{"formula": "YbCuAs2", "sg": "No. 129", "xc": "r2SCAN", "calculated density [g cm⁻³]": 8.68, "decomposition energy (negative if stable) [meV/atom]": -23, "cohesive energy of the solid [eV/atom]": 3.70, "DOS at EF [per eV per atom]": 0.75}
{"formula": "Cs2Al2SiAs4", "sg": "Ibam", "xc": "r²SCAN+rVV10", "bulk elastic modulus [GPa]": 33}
{"formula": "B2 SrO", "observed": "SrO (NaCl structure, Fm-3m): smallest direct gap 5.79 eV (2 K, at X)", "xc": "PBE", "computed direct band gap [eV]": 2.87}
{"formula": "BP", "sg": "No. 164", "observed": "BP (F-43m): cohesive energy 5.04 eV per atom (heats of formation); BP (zincblende, F-43m): density 2.91 g/cm³", "xc": "r2SCAN", "calculated density [g cm⁻³]": 2.97, "decomposition energy (negative if stable) [meV/atom]": 93, "cohesive energy of the solid [eV/atom]": 5.18, "DOS at EF [per eV per atom]": 0.09}
{"formula": "RbI", "sg": "P63/mmc", "observed": "RbI (Fm-3m): cohesive energy 123.6 kcal/mol; RbI (cubic, Fm-3m): density 3.55 g/cm³ (298 K)", "xc": "r²SCAN+rVV10", "calculated density [g cm⁻³]": 3.62, "cohesive energy of the solid [eV/atom]": 2.83}
{"formula": "LaNi5H6", "sg": "P3m1", "xc": "r2SCAN", "enthalpy of formation [eV/atom]": -0.2}
{"formula": "FeNi", "sg": "No. 221", "xc": "PBE", "enthalpy of formation [eV/atom]": 0.1}
{"formula": "YScSb", "sg": "No. 129", "xc": "PBE", "calculated density [g cm⁻³]": 5.49, "decomposition energy (negative if stable) [meV/atom]": -54, "cohesive energy of the solid [eV/atom]": 4.55, "DOS at EF [per eV per atom]": 0.79}
{"formula": "Ba3Ir4Sn4", "sg": "No. 217", "xc": "r2SCAN", "enthalpy of formation [eV/atom]": -0.6}
{"formula": "CsCu3TiS4", "sg": "No. 21", "xc": "r²SCAN+rVV10", "calculated density [g cm⁻³]": 4.52, "decomposition energy (negative if stable) [meV/atom]": 13, "cohesive energy of the solid [eV/atom]": 4.36}
{"formula": "Na2NiO2", "sg": "No. 36", "case": "no spin", "xc": "r²SCAN+rVV10", "elastic shear modulus [GPa]": 32, "Young's modulus of elasticity [GPa]": 86}
{"formula": "K4AgF5", "sg": "No. 71", "xc": "HSE06", "computed bandgap [eV]": 4.5}
{"formula": "KZnAs", "sg": "No. 109", "observed": "KZnAs (P63/mmc): volume 26.43 Å³/atom (diffraction)", "xc": "r²SCAN+rVV10", "atomic volume [Å^3/atom]": 24}
{"formula": "CrMnOsAl", "sg": "No. 216", "xc": "r2SCAN", "net spin moment [μB/atom]": 0.0}
{"formula": "M'-LuTaO4", "sg": "P2/c", "xc": "HSE06", "computed bandgap [eV]": 5.8}
{"formula": "Y2MnFeO6", "sg": "No. 14", "xc": "a study of an altermagnet's splitting in HSE06 (with r²SCAN+U's k-mesh correction)", "remark": "from a coarse k-mesh", "HSE06 mean altermagnetic band splitting [eV]": 0.127}
{"formula": "ThPtSn", "sg": "No. 216", "xc": "PBEsol", "enthalpy of formation [eV/atom]": -1.0}
{"formula": "LiMnCl3", "sg": "No. 161", "xc": "r²SCAN+U", "calculated density [g cm⁻³]": 2.73}
{"formula": "YbAl2Si2", "sg": "P-3m1", "xc": "r2SCAN", "bulk elastic modulus [GPa]": 70}
{"formula": "BaAc2Th2O8", "sg": "No. 166", "xc": "HSE06", "computed direct band gap [eV]": 4.51}
{"formula": "BaMnFe3O7", "sg": "No. 143", "xc": "r²SCAN+U", "net spin moment [μB/atom]": 0.1}
{"formula": "sulvanite-type Cu3NbS4", "sg": "P-43m", "observed": "volume 20.80 Å³/atom (294 K, diffraction)", "xc": "PBE", "atomic volume [Å^3/atom]": 21}
{"formula": "FeTiF7", "sg": "No. 98", "xc": "r²SCAN+U", "calculated density [g cm⁻³]": 2.90, "decomposition energy (negative if stable) [meV/atom]": 43}
{"formula": "ScZr2P3", "sg": "No. 164", "xc": "r2SCAN", "enthalpy of formation [eV/atom]": -1.6}